## tetragonal Nb5Fe [P4/mmm]
PBEsol results
bulk modulus: 191 GPa

## tetragonal TiZr4Zn3 [P4/mmm]
PET-OMat-S (machine-learned potential) results
bulk modulus: 96 GPa

## tetragonal LiCuGa2Se4 [I-42m]
PBEsol results
bulk modulus: 55 GPa

## rhombohedral BaIrAs2 [R-3m]
PBEsol results
bulk modulus: 88 GPa

## rhombohedral ScLiSTe [R-3m]
PET-OMat-S (machine-learned potential) results
bulk modulus: 47 GPa

## tetragonal LaAu5 [P4/mmm]
PBEsol results
bulk modulus: 120 GPa

## tetragonal Ca3MgCu2 [P4/mmm]
HSE06 results
bulk modulus: 29 GPa

## rocksalt BaO [Fm-3m]
PBEsol results
bulk modulus: 78 GPa
experiment: bulk modulus 72 GPa (powder)